[rSCAN] InLi2Ca in Fm-3m: cell volume per atom = 22 Å³/atom
[AM05] CuBaSb in P-6m2: lowest Γ-point phonon frequency excluding acoustic modes (imaginary reported as negative) = 92.60 cm-1
[DFT-PBEsol] Mo2Ta2CN in Imm2 (remark: without LO-TO splitting): ω_max(Γ) = 709 cm-1
[M08-SO] YBiO4 in C2/c: calculated lowest direct band-gap energy E_dir = 5.193 eV
[MS-PBEl] Mo3CrZrTa in R3m, in the unit cell of HfZrCrMo3 (remark: doubtful: the average over energy may be far from the value at the Fermi level itself, and can even change the other way): average DOS within approximately ±0.2 eV of the Fermi level = 0.614 states/eV per atom
[BEEF-vdW] Al5Ta3 in Cmmm (remark: doubtful: it includes the strain energy of another functional's geometry): E_form = -0.2 eV/atom
[vdW-DF-cx] AuRb4Br3 in Cmmm (remark: without LO-TO splitting): ω_max(Γ) = 96 cm-1
[DFT-r2SCAN] GaAgPt2 in P4/mmm: cell volume per atom = 15 Å³/atom
[SCAN] BiFePbSrO6 in F-43m (remark: not the ground state): magnetization M = 0.3 μB per atom
[DFT (LDA)] Zr8AlIn in P4/m: cell volume per atom = 21 Å³/atom
[DFT-PBEsol] TiPdAu in I4mm, -1.5% biaxial strain in the (110) plane: average DOS within approximately ±0.2 eV of the Fermi level = 0.501 states/eV per atom, ⟨v_F⟩ = 3.728 10⁵ m/s, strain energy per atom = 9.127 meV atom⁻¹, mean biaxial stress (tension positive) = -6.527 GPa
[WC] ZrTiGe2Si2 in C2 (remark: doubtful: it includes the strain energy of another functional's geometry): E_form = -0.6 eV/atom
[DFT-PBEsol] Mg2ZnCo2O5 in Imm2: average DOS within approximately ±0.2 eV of the Fermi level = 0.449 states/eV per atom, spin polarization ratio near the Fermi energy = -98.11 %, largest atomic spin magnetic moment = 2.315 μB
[DFT-PBEsol] ZnPt2In in Pmm2: E_form = -0.4 eV/atom
[PET-MAD-S 1.6+D3(BJ) (machine-learned potential)] γ-TaNO, -1.5% [001] uniaxial strain: cell volume per atom = 13 Å³/atom [experiment: unstrained TaNO (C2/m): volume = 13.51 Å³/atom (diffraction)]
[DFT-PBEsol] NiPtAuTa in I-4m2: C13 = 200.4 GPa, C33 = 357.6 GPa, C44 = 114.2 GPa, direction-averaged Drude plasma frequency = 3.406 eV, intraband plasma frequency ω_p (E ∥ ab) = 3.816 eV, ω_p ∥ c = 2.383 eV